First-principles data

With PBE, we obtain for Cu6SeS5 (P3m1) (at 1.5 GPa) a lattice constant a of 3.811 Å, a lattice constant c of 16.61 Å, a density of 4.932 g/cm³, a mean distance to the nearest neighbour of 2.231 Å, a shortest distance from Cu to its first shell of neighbours of 2.201 Å and a longest distance from Cu to its first shell of neighbours of 2.374 Å.

Calculations on Ag2NiMo2O8 (P-1) with PBE+U yield a lattice constant a of 6.002 Å, a lattice constant b of 6.047 Å and a lattice constant c of 6.050 Å.

Calculations on orthorhombic TmCoP (Pnma) with PBE yield a lattice constant a of 6.535 Å, a lattice constant b of 3.903 Å and a lattice constant c of 7.210 Å.

With PBE+D3(BJ), we obtain for orthorhombic BiTaF₈ (Cmmm) (at 1.5 gigapascals) a lattice constant a of 5.101 Å, a lattice constant b of 7.160 Å, a lattice constant c of 7.363 Å, a density of 6.692 g/cm³, a mean distance to the nearest neighbour of 2.017 Å and a mean distance from the Bi site to its 2 nearest neighbours of 2.240 Å.

With PBE, we obtain for monoclinic ordered TiNiGe₀.₅Si₁.₅ (Pm) a lattice constant a of 5.911 Å, a lattice constant b of 2.904 Å, a lattice constant c of 6.576 Å, a density of 5.442 g/cm³, a mean distance to the nearest neighbour of 2.417 Å and a β of the conventional cell of 90.42 °.

Measurements on AuO2F6 (P-1) find a = 4.933, b = 4.973, c = 5.006 Å (diffraction, on the paper's own axes). With r2SCAN+D3(BJ), we obtain for α-AuO₂F₆ (at 8 gigapascals) a lattice constant a of 4.505 Å, a density of 5.987 g/cm³, a mean distance to the nearest neighbour of 1.743 Å and a change in volume of -15.60 %.

With r2SCAN, we obtain for TaW3Mo2N6 (P3m1) (+0.8% biaxial strain in the (0001) plane) a lattice constant a of 2.902 Å, a lattice constant c of 17.16 Å, a density of 13.38 g/cm³, a mean distance to the nearest neighbour of 2.186 Å, a shortest distance from Mo to its first shell of neighbours of 2.215 Å and a longest distance from Mo to its first shell of neighbours of 2.244 Å.

With PBEsol, we obtain for monoclinic HfGe₂Si₃N₈ (Cm) (uniaxially strained by +0.8% along [001]) a lattice constant a of 9.959 Å, a lattice constant b of 5.774 Å, a lattice constant c of 5.834 Å, a density of 6.305 g/cm³, a mean distance to the nearest neighbour of 1.871 Å and a shortest distance from Hf to its first shell of neighbours of 2.068 Å.

With PBEsol, we obtain for a two-dimensional (2D) nanosheet of Ge₂P₂Te a lattice constant a of 3.600 Å, a mean distance to the nearest neighbour of 2.422 Å and a height between the outermost atoms of 7.668 Å.

Calculations on trigonal Hf₄Nb (P3̄m1) (at 0.5 gigapascals) with LDA yield a lattice constant a of 3.131 Å, a lattice constant c of 23.79 Å, a density of 13.27 g/cm³ and a mean distance to the nearest neighbour of 2.948 Å.

Calculations on trigonal HfZr₂N₃ (P3̄m1) with PBEsol yield a lattice constant a of 3.204 Å, a lattice constant c of 7.866 Å, a density of 9.571 g/cm³ and a mean distance to the nearest neighbour of 2.252 Å.

Calculations on orthorhombic ordered NbAs₀.₅P₀.₅ (Imm2) with PBEsol yield a lattice constant a of 3.355 Å, a lattice constant b of 3.403 Å, a lattice constant c of 11.45 Å, a density of 7.415 g/cm³, a mean distance to the nearest neighbour of 2.541 Å and a shortest distance from As to its first shell of neighbours of 2.587 Å.

Calculations on orthorhombic Ge₂Si (Imm2) (at 2 gigapascals) with PBEsol yield a lattice constant a of 3.921 Å, a lattice constant b of 11.74 Å, a lattice constant c of 5.527 Å, a density of 4.525 g/cm³, a mean distance to the nearest neighbour of 2.386 Å and a shortest distance from Ge to its first shell of neighbours of 2.378 Å.

Calculations on monoclinic CaFe₂SiO₆ (Cc) with PBE+U yield a lattice constant a of 10.26 Å, a lattice constant b of 8.923 Å, a lattice constant c of 5.457 Å and a β of the conventional cell of 106.8 °.

With PBE+D3(BJ), we obtain for monoclinic BiSb₅Te₉ (Cm) (under biaxial strain of -2.4% in the (001) plane) a lattice constant a of 21.77 Å, a lattice constant b of 4.187 Å, a lattice constant c of 11.32 Å, a density of 6.994 g/cm³, a mean distance to the nearest neighbour of 3.014 Å and a shortest distance from Te to its first shell of neighbours of 2.969 Å.

Calculations on SrCaAsI (Pmm2) with r2SCAN yield a lattice constant a of 4.885 Å, a lattice constant b of 4.977 Å, a lattice constant c of 7.349 Å, a density of 3.063 g/cm³, a mean distance to the nearest neighbour of 2.946 Å and a shortest distance from Ca to its first shell of neighbours of 2.793 Å.

Calculations on trigonal NbMoS₂Se₂ (P3m1) (under biaxial strain of +1.6% in the (0001) plane) with PBE+D3(BJ) yield a lattice constant a of 3.339 Å, a lattice constant c of 12.24 Å, a density of 5.775 g/cm³, a mean distance to the nearest neighbour of 2.487 Å, a shortest distance from Se to its first shell of neighbours of 2.550 Å and a longest distance from Se to its first shell of neighbours of 2.595 Å.

Calculations on CsLiSnN2 (P-4m2) (+1% biaxial strain in the (001) plane) with PBEsol yield a lattice constant a of 3.782 Å, a lattice constant c of 6.731 Å, a density of 4.943 g/cm³, a mean distance to the nearest neighbour of 2.306 Å, a shortest distance from Cs to its first shell of neighbours of 3.068 Å and a longest distance from Cs to its first shell of neighbours of 3.782 Å.

With PBEsol, we obtain for rhombohedral ordered GaP₀.₄As₀.₆ (R3m) a lattice constant a of 3.939 Å, a lattice constant c of 48.24 Å, a density of 4.883 g/cm³, a mean distance to the nearest neighbour of 2.395 Å, a shortest distance from As to its first shell of neighbours of 2.426 Å and a longest distance from As to its first shell of neighbours of 2.450 Å.

Calculations on orthorhombic ordered PbS₀.₇₅Se₀.₂₅ (Pmmm) (under biaxial strain of -3.6% in the (001) plane) with r2SCAN yield a lattice constant a of 4.108 Å, a lattice constant b of 5.811 Å, a lattice constant c of 8.771 Å, a density of 7.961 g/cm³, a mean distance to the nearest neighbour of 2.906 Å and a shortest distance from S to its first shell of neighbours of 2.906 Å.

With PBEsol, we obtain for tetragonal ordered AlP₀.₄As₀.₆ (I4̄m2) a lattice constant a of 3.958 Å, a lattice constant c of 27.96 Å, a density of 3.197 g/cm³, a mean distance to the nearest neighbour of 2.412 Å, a shortest distance from P to its first shell of neighbours of 2.389 Å and a longest distance from P to its first shell of neighbours of 2.389 Å.

Calculations on Ta2VC3 (C2/c) with r2SCAN yield a lattice constant a of 5.359 Å, a lattice constant b of 9.324 Å, a lattice constant c of 5.365 Å, a density of 11.78 g/cm³, a mean distance to the nearest neighbour of 2.136 Å and a β of the conventional cell of 109.3 °.

When AlNbO4 (C2/m) is measured, a = 12.156, b = 3.735, c = 6.489 Å (X-ray powder diffraction, on the paper's own axes). With PBE, we obtain for monoclinic aluminum orthoniobate (under biaxial strain of +4.5% in the (100) plane) a lattice constant a of 11.91 Å, a lattice constant b of 3.966 Å, a lattice constant c of 6.836 Å, a density of 3.992 g/cm³, a mean distance to the nearest neighbour of 1.879 Å and a shortest distance from Al to its first shell of neighbours of 1.854 Å.

Calculations on orthorhombic InGa₂P₃ (Cmc2₁) (uniaxially strained by +1% along [100]) with PBE yield a lattice constant a of 4.017 Å, a lattice constant b of 20.70 Å, a lattice constant c of 6.556 Å, a density of 4.231 g/cm³, a mean distance to the nearest neighbour of 2.414 Å and a shortest distance from Ga to its first shell of neighbours of 2.377 Å.

Calculations on trigonal CuNiCrF₆ (P321) with PBE+U yield a lattice constant a of 8.982 Å and a lattice constant c of 4.597 Å.

With PBE+U, we obtain for Pb2FeNb6O18 (R3) a lattice constant a of 10.76 Å and a lattice constant c of 11.93 Å.

Calculations on hexagonal Nb₂VN₃ (P6̄m2) (at 4 gigapascals) with LDA yield a lattice constant a of 2.847 Å, a lattice constant c of 8.266 Å, a density of 7.979 g/cm³, a mean distance to the nearest neighbour of 2.128 Å, a shortest distance from V to its first shell of neighbours of 2.077 Å and a longest distance from V to its first shell of neighbours of 2.077 Å.

With PBE+D3(BJ), we obtain for monoclinic NbW₃S₇Se (Pm) (uniaxially strained by +1.5% along [010]) a lattice constant a of 5.539 Å, a lattice constant b of 3.255 Å, a lattice constant c of 12.04 Å, a density of 7.250 g/cm³, a mean distance to the nearest neighbour of 2.422 Å and a shortest distance from S to its first shell of neighbours of 2.400 Å.

When unstrained PtSn (NiAs type, P63/mmc) is measured, a = 4.1, c = 5.43 Å (composition may deviate from nominal). When unstrained PtSn (niggliite, nickeline group, P63/mmc) is measured, the density is 13.18 g/cm³. Calculations on NiAs-type PtSn (P6₃/mmc) (uniaxially strained by +1% along [11̄00]) with PBEsol yield a lattice constant a of 4.149 Å, a lattice constant c of 5.436 Å, a density of 12.97 g/cm³, a mean distance to the nearest neighbour of 2.731 Å, a shortest distance from Sn to its first shell of neighbours of 2.744 Å and a longest distance from Sn to its first shell of neighbours of 2.746 Å.

With PBE, we obtain for cubic Be₁₅V₆Mn₈ (Fm3̄m) a lattice constant a of 10.49 Å.

With PBE, we obtain for trigonal Cd₃Zn₃Se₂Te₄ (P3m1) (uniaxially strained by +2% along [11̄00]) a lattice constant a of 4.469 Å, a lattice constant c of 21.60 Å, a density of 5.416 g/cm³, a mean distance to the nearest neighbour of 2.647 Å, a shortest distance from Te to its first shell of neighbours of 2.659 Å and a longest distance from Te to its first shell of neighbours of 2.848 Å.

As measured, unstrained Cs3Sb2Br9 (layered vacancy-ordered perovskite, P-3m1) has a = 7.902, c = 9.712 Å (300 K, powder XRD). Calculations on trigonal caesium antimony bromide (P3̄m1) (uniaxially strained by -1% along [11̄00]) with PBE yield a lattice constant a of 8.094 Å, a lattice constant c of 9.980 Å, a density of 3.967 g/cm³, a mean distance to the nearest neighbour of 3.043 Å, a shortest distance from Cs to its first shell of neighbours of 4.039 Å and a longest distance from Cs to its first shell of neighbours of 4.131 Å.